rhombohedral ZnPbSe2 (R-3m, #166), -1.2% biaxial strain in the (0001) plane | PBEsol | lattice parameter a: 3.938 angstrom | c: 20.25 angstrom | mass per unit volume: 7.884 g/cm³ | average nearest-neighbor distance ⟨dNN⟩: 2.753 angstrom | smallest first-neighbour distance of selenium: 2.664 angstrom | longest Se bond length in the first coordination shell: 3.019 angstrom
delafossite InCuO2 (R-3m, #166), -0.8% biaxial strain in the (10-10) plane | PBE | lattice parameter a: 3.374 angstrom | c: 17.38 angstrom | mass per unit volume: 6.167 g/cm³ | average nearest-neighbor distance ⟨dNN⟩: 1.932 angstrom | smallest first-neighbour distance of indium: 2.203 angstrom | longest In bond length in the first coordination shell: 2.218 angstrom [experiment: unstrained InCuO2 (delafossite, R-3m): a = 3.292, c = 17.388 Å]
AuCuSn2 (P3m1), -1.2% biaxial strain in the (0001) plane | r2SCAN | lattice parameter a: 4.205 angstrom | c: 16.00 angstrom | mass per unit volume: 10.12 g/cm³ | average nearest-neighbor distance ⟨dNN⟩: 2.662 angstrom | smallest first-neighbour distance of gold: 2.650 angstrom | longest Au bond length in the first coordination shell: 2.911 angstrom
monoclinic Sn3TiMg2O10 (Cm, #8) | LDA | lattice parameter a: 10.13 angstrom | unit cell dimension b: 3.866 angstrom | c: 10.10 angstrom | mass per unit volume: 5.146 g/cm³ | average nearest-neighbor distance ⟨dNN⟩: 1.966 angstrom | cell angle beta (conventional cell): 90.45 deg
rhombohedral ordered Mg0.2Zn0.8S (R3m, #160) | PBE | lattice parameter a: 3.883 angstrom | c: 47.66 angstrom | mass per unit volume: 3.572 g/cm³ | average nearest-neighbor distance ⟨dNN⟩: 2.365 angstrom | smallest first-neighbour distance of sulfur: 2.355 angstrom | longest S bond length in the first coordination shell: 2.472 angstrom
trigonal NbHf2O6 (P-3m1, #164) | PBEsol | lattice parameter a: 3.525 angstrom | c: 8.703 angstrom | mass per unit volume: 9.679 g/cm³ | average nearest-neighbor distance ⟨dNN⟩: 2.158 angstrom | smallest first-neighbour distance of niobium: 2.153 angstrom | longest Nb bond length in the first coordination shell: 2.154 angstrom
tetragonal Ni2KPBr (I4mm, #107), at 3 GPa | PBE | lattice parameter a: 3.623 angstrom | c: 14.63 angstrom | mass per unit volume: 4.623 g/cm³ | average nearest-neighbor distance ⟨dNN⟩: 2.511 angstrom | smallest first-neighbour distance of nickel: 2.178 angstrom | longest Ni bond length in the first coordination shell: 2.178 angstrom
perovskite MnCaO3 (Pnma, #62), no spin | r2SCAN | lattice parameter a: 5.234 angstrom | unit cell dimension b: 7.370 angstrom | c: 5.219 angstrom | mass per unit volume: 4.718 g/cm³ | average nearest-neighbor distance ⟨dNN⟩: 1.964 angstrom [experiment: MnCaO3 (orthorhombic perovskite, Pnma): a = 5.283, b = 7.467, c = 5.267 Å (powder, Pnma setting, synchrotron XRD in diamond anvil cell, on the paper's own axes)]
tetragonal AlCo2Tb5 (I4/mcm, #140) | PBE | lattice parameter a: 11.16 angstrom | c: 6.090 angstrom
orthorhombic GeSe | rev-vdW-DF2 | lattice parameter a: 11.07 angstrom | mass per unit volume: 5.335 g/cm³ | average nearest-neighbor distance ⟨dNN⟩: 2.584 angstrom | minimum distance from Ge to any other atom: 2.584 angstrom [experiment: a = 10.818, b = 3.833, c = 4.388 Å (powder XRD, on the paper's own axes), density 5.52 g/cm³ (orthorhombic)]
Ga2AlB3N6 (P3m1) | r²SCAN+D3(BJ) | lattice parameter a: 2.631 angstrom | c: 19.74 angstrom | mass per unit volume: 3.969 g/cm³ | average nearest-neighbor distance ⟨dNN⟩: 1.757 angstrom
Ga2Al2N3As (P3m1), -2% uniaxial strain along [11-20] | PBE | lattice parameter a: 3.308 angstrom | c: 11.48 angstrom | mass per unit volume: 4.789 g/cm³ | average nearest-neighbor distance ⟨dNN⟩: 2.007 angstrom | smallest first-neighbour distance of gallium: 1.994 angstrom | longest Ga bond length in the first coordination shell: 2.015 angstrom
1T-VTe2 (P-3m1, #164), +1% uniaxial strain along [0001] | PBE+D3(BJ) | lattice parameter a: 3.563 angstrom | c: 6.394 angstrom | mass per unit volume: 7.233 g/cm³ | average nearest-neighbor distance ⟨dNN⟩: 2.675 angstrom | smallest first-neighbour distance of tellurium: 2.675 angstrom | longest Te bond length in the first coordination shell: 2.675 angstrom [experiment: unstrained VTe2 (CdI2 type, P-3m1): a = 3.689, c = 6.405 Å]
hexagonal WSSe (P-6m2, #187), +4.5% biaxial strain in the (0001) plane | PBE+D3(BJ) | lattice parameter a: 3.357 angstrom | c: 24.54 angstrom | mass per unit volume: 8.175 g/cm³ | average nearest-neighbor distance ⟨dNN⟩: 2.493 angstrom | smallest first-neighbour distance of tungsten: 2.446 angstrom | longest W bond length in the first coordination shell: 2.557 angstrom
tetragonal Pt2CoSi6 (I4/mmm, #139) | PBEsol | lattice parameter a: 3.890 angstrom | c: 17.55 angstrom | mass per unit volume: 7.723 g/cm³ | average nearest-neighbor distance ⟨dNN⟩: 2.400 angstrom | smallest first-neighbour distance of cobalt: 2.333 angstrom | longest Co bond length in the first coordination shell: 2.333 angstrom
FeCo3Ni8O16 (R3m) | PBE+U | lattice parameter a: 5.863 angstrom | c: 28.71 angstrom
trigonal ordered Ta0.5Nb0.5N (P3m1, #156), +1% uniaxial strain along [11-20] | PBEsol | lattice parameter a: 2.953 angstrom | c: 16.58 angstrom | mass per unit volume: 11.94 g/cm³ | average nearest-neighbor distance ⟨dNN⟩: 2.189 angstrom | smallest first-neighbour distance of tantalum: 2.186 angstrom | longest Ta bond length in the first coordination shell: 2.207 angstrom
monoclinic Al3GaB2As6 (Cm, #8), -0.5% biaxial strain in the (001) plane | PBE | lattice parameter a: 14.29 angstrom | unit cell dimension b: 3.775 angstrom | c: 9.197 angstrom | mass per unit volume: 4.309 g/cm³ | average nearest-neighbor distance ⟨dNN⟩: 2.256 angstrom | smallest first-neighbour distance of aluminum: 2.408 angstrom
WMoSe3Te, sheet, +0.75% uniaxial strain along a shortest lattice vector | PBEsol | lattice parameter a: 3.346 angstrom | unit cell dimension b: 5.738 angstrom | average nearest-neighbor distance ⟨dNN⟩: 2.548 angstrom | z_max − z_min of the atomic positions: 3.537 angstrom | smallest first-neighbour distance of molybdenum: 2.515 angstrom | longest Mo bond length in the first coordination shell: 2.693 angstrom
monoclinic CoFeO2 (P2/m, #10), -2.25% biaxial strain in the (100) plane | PBEsol | lattice parameter a: 3.192 angstrom | unit cell dimension b: 2.726 angstrom | c: 4.087 angstrom | mass per unit volume: 6.923 g/cm³ | average nearest-neighbor distance ⟨dNN⟩: 2.044 angstrom | smallest first-neighbour distance of cobalt: 2.044 angstrom
orthorhombic ordered Hf0.5Ti0.5Ge (Amm2, #38) | PBEsol | lattice parameter a: 7.462 angstrom | unit cell dimension b: 3.799 angstrom | c: 4.773 angstrom | mass per unit volume: 9.122 g/cm³ | average nearest-neighbor distance ⟨dNN⟩: 2.635 angstrom
rhombohedral Nb2Si3C5 (R3m, #160) | PBEsol | lattice parameter a: 3.167 angstrom | c: 40.55 angstrom | mass per unit volume: 4.670 g/cm³ | average nearest-neighbor distance ⟨dNN⟩: 1.946 angstrom | smallest first-neighbour distance of silicon: 1.898 angstrom | longest Si bond length in the first coordination shell: 1.926 angstrom
W2SeTe3 (P3m1), at 6 GPa | PBE+D3(BJ) | lattice parameter a: 3.365 angstrom | c: 12.95 angstrom | mass per unit volume: 10.85 g/cm³ | average nearest-neighbor distance ⟨dNN⟩: 2.638 angstrom
cubic S (Pm-3m, #221) | PBE | lattice parameter a: 2.577 angstrom | mass per unit volume: 3.110 g/cm³ | average nearest-neighbor distance ⟨dNN⟩: 2.577 angstrom | smallest first-neighbour distance of sulfur: 2.577 angstrom | longest S bond length in the first coordination shell: 2.577 angstrom [experiment: S (Fddd): density 2.1 g/cm³ (293 K)]